Computed values

BLYP gives Mg2ZnO3 (No. 164) a volume of 12 Å³ per atom.

r2SCAN+D3(BJ)-ATM+SOC predicts that cubic perovskite sodium tantalum oxide (at p = 4 GPa) has a volume of 12 Å³ per atom. Measurements on NaTaO3 (Pm-3m) at ambient pressure find a volume of 12.15 Å³/atom (diffraction).

PBE+U gives BaLu2Co2O7 (No. 12) a volume of 12 Å³ per atom.

PET-OMat-S (machine-learned potential) predicts that platinum digermanide (PtGe2) (No. 58) has a volume of 18 Å³ per atom. As measured, it has a volume of 17.39 Å³/atom (diffraction).

RPBE+D3 gives ordered Sn0.5Si0.5C (No. 156) (biaxially strained by -0.75% in the (0001) plane) a volume of 13 Å³ per atom.

DFT (PBEsol) gives Zn3InScO6 (No. 160) a volume of 12 Å³ per atom.

DFT (PBEsol) gives Cd3S2Se (P3m1) (+2% uniaxial strain along [0001]) a volume of 26 Å³ per atom.

DFT (PBEsol) gives 2H-CuAlO2 (P63/mmc) (at 4 GPa) a volume of 10 Å³ per atom. In the lab, CuAlO2 (P63/mmc) at ambient pressure shows a volume of 9.99 Å³/atom (diffraction).

DFT (PBEsol) gives Co2PdNi2 (No. 166) (at p = 10 GPa) a volume of 11 Å³ per atom.

TPSS predicts that HfGe (No. 225) has a volume of 19 Å³ per atom.

rVV10 gives InBN2 (No. 51) a volume of 13 Å³ per atom.

MACE-MPA-0 (machine-learned potential) gives Cs2BaPbCl6 (No. 123) (at p = 6 GPa) a volume of 34 Å³ per atom.

DFT (PBE) predicts that antiperovskite La3InC has a volume of 29 Å³ per atom.

DFT (PBEsol) predicts that Pb7S4Se3 (No. 166) (R-3m ordering, 14% unlike pairs) has a volume of 27 Å³ per atom.

DFT (PBE) gives Al3As3N8 (No. 6) a volume of 12 Å³ per atom.

DFT (PBE) gives ordered W0.5Mo0.5As0.5P0.5 (No. 25) (ε_[010] = +4.5%, uniaxial) a volume of 16 Å³ per atom.